Simulation summary

With PBE0@PBE, we obtain for a Cl atom occupying an O lattice site (site 2 of 2) in SnSiO$_{4}$ (#20) (doped with 6.25% chlorine) (remark: doubtful) a calculated largest spacing between adjacent energy levels near the Fermi level of 2.327 eV.
Calculations on a freestanding sheet of α-GeSe (#62) (3L) with HSE06@PBE yield a calculated lowest direct bandgap of 1.350 eV. When GeSe (Pnma) is measured, the smallest direct gap is 1.52 eV (nanostructure, 4 layers, diffuse reflectance).
With GGA-PBEsol, we obtain for a neutral Ga vacancy in CuPt-ordered InGaSb2 (R3m) (28-atom cell, from the pure elements) a formation energy of 2.00 eV.
With LAK, we obtain for a Ga atom occupying a Si lattice site (next to 4 Ge) in Ge$_{3}$Si$_{2}$C (#156) (1 of 8 replaced) (remark: doubtful: it includes the strain energy of another functional's geometry) a substitutional energy of 0.22 eV.
With PBE+D3, we obtain for a neutral vacant Al site (site 2 of 2) in rhombohedral Al$_{4}$C$_{3}$ (calculated in a cell of 28 atoms) (remark: doubtful) a net spin magnetic moment per cell of 0.296 μB and a maximum spin magnetic moment on a single atom of 0.184 μB.
Calculations on a (11$\bar{2}$0) thin film of AlBN$_{2}$ (t$_{film}$ ≈ 7 Å, surface ∥ parent {110}_cubic, outermost Al → Sc) with optB88-vdW yield a VBM depth below vacuum of 3.40 eV.
Calculations on the (100) surface plane of SnGeO$_{4}$ (#65) (6.5 Å thick) with GGA-PBEsol yield a VBM depth below vacuum of 8.18 eV.
With RPBE, we obtain for the (11-20) surface of Mg5S4Te (R-3m) (3.8 Å film) (remark: doubtful: it includes the strain energy of another functional's geometry) a surface energy γ of 0.41 J/m2.